Simulation summary

[DFT-PBE] hexagonal Ni2In (P63/mmc): heat of formation = -0.03 eV atom⁻¹
[DFT-r2SCAN] InGaAs2 (Aem2), -1.5% uniaxial strain along [001]: unit-cell parameter a = 8.390 Å, b lattice parameter = 8.367 Å, length of lattice vector c = 11.55 Å, mass per unit volume = 5.478 g/cc, mean nearest-neighbour (NN) spacing = 2.496 Å, shortest Ga nearest-neighbour distance = 2.452 Å
[PET-OMat-S+D3(BJ) (machine-learned potential)] MgAl2S4 (Pnma), +0.75% biaxial strain in the (010) plane: cell volume per atom = 18.9 Å3/atom [experimental value: unstrained MgAl2S4 (Pnma): volume 19.10 Å³/atom (diffraction)]
[HSE06@PBE] tetragonal BiGaO3 (I4/mcm), at a pressure of 9 GPa: calculated band gap = 2.55 eV